Formula & Symmetry & Case & Theory & Volume per atom [Å³/atom] & measured \\
\hline
Be$_{12}$Co & I4/mmm & -0.5% biaxial strain parallel to (001) & WC & 8 & - \\
In2NP & P-6m2 & - & PBE+D3(BJ) & 21 & - \\
BaPbSn$_2$O$_6$ & Cm & - & MACE-MPA-0+D3(BJ) (machine-learned potential) & 14 & - \\
LaHfNO$_2$ & I2$_1$2$_1$2$_1$ & - & PBEsol & 14 & - \\
GeSi$_3$O$_8$ & P$\bar{4}$ & +2.4% biaxial strain parallel to (001) & PBEsol & 16 & - \\
MnCoIn$_2$ & Fm$\bar{3}$m & at 3 GPa & PET-OMat-S (machine-learned potential) & 15 & - \\
Na$_3$SI & Pm$\bar{3}$m & - & PBE & 30 & - \\
TiTaC$_2$ & P4/mmm & - & r2SCAN & 11 & - \\
Ga4Sb3As & P-43m & -2% uniaxial strain along [001] & SevenNet-l3i5 (machine-learned potential) & 28 & - \\
VZn$_3$ & Pm$\bar{3}$m & - & PBEsol & 13 & volume = 14.24 Å³/atom (diffraction) \\
KLaTi$_2$O$_6$ & Amm2 & ε_[100] = +2%, uniaxial & PBEsol & 12 & - \\
ZrSn3S8 & R-3m & +1.2% uniaxial strain along [0001] & PET-OMat-S (machine-learned potential) & 25 & - \\